Computed values

rhombohedral In3Al4P3As4 (R3m), [0001] axis strained uniaxially by -0.8% by DFT (LDA) -> calculated band gap 0.80 eV
wurtzite InP (P63mc) by PET-MAD-S 1.6 (machine-learned potential) -> bulk modulus 65 GPa [observed: InP (F-43m): bulk modulus 72.5 GPa]
tetragonal Sn3Si2C (I-4m2) by DFT-PBE -> elastic constant C33 108.1 GPa, elastic constant C44 50.84 GPa, Poisson's ratio (Hill average) 0.239, Vickers hardness (empirical estimate) 6.288 GPa, longitudinal speed of sound in a polycrystal 4.989 km/s, transverse speed of sound in a polycrystal 2.921 km/s
Cs2NaLaF6 (Fm-3m) by PBE0@PBE -> calculated band gap 9.36 eV
tetragonal In2GaPSb2 (I-4m2), [001] axis strained uniaxially by +2% by optB86b-vdW -> calculated band gap 0.00 eV
rutile-type ZrO2 (P42/mnm) by DFT-PBEsol -> volume 12.7 Å³ per atom [observed: ZrO2 (P21/c): volume 11.72 Å³/atom (diffraction)]
TaC (P63/mmc) by PET-MAD-S 1.6 (machine-learned potential) -> formation energy -0.62 eV per atom [observed: TaC (Fm-3m): formation enthalpy -144.7 kJ/mol (298 K)]
normal spinel CuGa2O4 by DFT-HSE06 -> calculated band gap 0.00 eV [observed: CuGa2O4 (amorphous): optical gap 3.59 eV (film, as-deposited by RF sputtering, not crystallized, Tauc plot)]